Simulation summary

1. rhombohedral magnesium zinc oxide MgZnO2 [R-3m, #166], +5.4% shear strain between [0001] and [11-20]: HSE06 hybrid DFT calculated direct band gap 4.749 eV [lab value: MgZnO2 (alloy, P63mc): band gap = 4.5 eV (film)]